Within HSE03, cubic CaTiO3 (space group No. 221) (at 16 gigapascals) is found to have a calculated Eg^dir of 3.745 eV. In experiments on CaTiO3 (orthorhombic perovskite, Pnma) at ambient pressure, the smallest direct gap is 3.5 eV (Gamma-Gamma, approximate).
Within BLYP, ordered Cd0.25Zn0.75O (space group No. 6) (under biaxial strain of +1.5% in the (001) plane) is found to have a calculated Eg^dir of 0.375 eV. Measurements on Cd0.25Zn0.75O (alloy, P63mc) find a band gap of 2.46 eV (film, near-band-edge luminescence).
Within HSE06@PBE, GeBi4Te7 (space group P-3m1) (at 2 GPa) (remark: doubtful: the step to a band edge, which was taken from another method's bands, may not hold here) is found to have a calculated Eg^dir of 0.545 eV. Experiment gives GeBi4Te7 (P-3m1) at ambient pressure a band gap of 0.21 eV (powder, temperature dependence of resistivity in the intrinsic region).
Within r2SCAN, PbSnO2 (space group Pma2) is found to have a calculated Eg^dir of 2.193 eV.
Within HSE06@PBE, SnSiO4 (space group P-3m1) is found to have a calculated Eg^dir of 3.501 eV.
Within HSE06, Ga8P7As (space group Cm) is found to have a calculated Eg^dir of 2.254 eV.
Mg2SnGeO6 (space group R3) (+1% biaxial strain in the (11-20) plane) was studied in HSE06@PBE, where its calculated Eg^dir equals 3.768 eV.
Within PBE0, Sr3HfTiO7 (strontium hafnium titanium oxide) (space group No. 107) is found to have a calculated Eg^dir of 4.395 eV.
Within GFN1-xTB (tight binding), ZrSi3C2Ge2 (space group No. 156) (remark: doubtful: the gap is so narrow that the bands may be crossed or inverted) is found to have a calculated Eg^dir of 0.261 eV.
Within PBE0@PBE, vacancy-ordered double perovskite Cs2SnCl6 (space group No. 225) is found to have a calculated Eg^dir of 4.811 eV. In the lab, it shows an optical gap of 4.39 eV (powder, UV-vis absorption edge).
ordered Si0.125Ge0.875 (space group No. 25) was studied in GFN1-xTB (tight binding) (remark: doubtful: the gap is so narrow that the bands may be crossed or inverted), where its calculated Eg^dir equals 0.104 eV.
Within HSE06@PBE, ZnSnO2 (zinc tin oxide) (space group No. 129) is found to have a calculated Eg^dir of 2.070 eV.
ordered AlSb0.5As0.5 (space group No. 156) (at the lattice parameters of Ga2SbAs) was studied in HSE06, where its calculated Eg^dir equals 0.944 eV.
ordered WSe1.25Te0.75 (space group No. 156) (under biaxial strain of -0.75% in the (0001) plane) was studied in PBE+D3(BJ), where its calculated Eg^dir equals 0.693 eV.
Within PBEsol, MgZn2O3 (magnesium zinc oxide) (space group No. 44) (-2.4% [001] uniaxial strain) is found to have a calculated Eg^dir of 1.435 eV. As measured, MgZn2O3 (alloy, P63mc) has a band gap of 3.99 eV (film, optical transmission).
Within HSE06@PBE, Se3Cl2 (space group No. 14) (under uniaxial strain of +2.4% in the [100] direction, other dimensions fixed) is found to have a calculated Eg^dir of 2.397 eV.
Within WC, K2TaNbO6 (space group P4/mmm) (at 8 GPa) is found to have a calculated Eg^dir of 2.078 eV.
Within HSE06, SnPb3O4 (tin lead oxide) (space group No. 107) (+2.4% biaxial (001) strain at constant perpendicular cell length) is found to have a calculated Eg^dir of 2.452 eV.
Within HSE06@PBE, ordered Ge0.25Si0.75O2 (space group No. 5) (-2.25% biaxial (001) strain at constant perpendicular cell length) is found to have a calculated Eg^dir of 6.634 eV.
Within PBE0@PBE, ordered AlSb0.25As0.75 (space group No. 38) is found to have a calculated Eg^dir of 2.023 eV.
Within HSE06@PBE, ordered W0.5Mo0.5O3 (space group No. 25) (+1.5% [100] uniaxial strain) is found to have a calculated Eg^dir of 2.364 eV.
Within HSE06@PBE, Ga4Al2P3Sb3 (space group P-4m2) is found to have a calculated Eg^dir of 0.877 eV.
Within LDA, NaBiS2 (space group R-3m) is found to have a calculated Eg^dir of 1.490 eV. Experimentally, NaBiS2 (alloy, Fm-3m) has a band gap of 1.4 eV (nanostructure, optical absorption).
A sheet of InSbSe3 was studied in PBE, where its calculated Eg^dir equals 1.281 eV.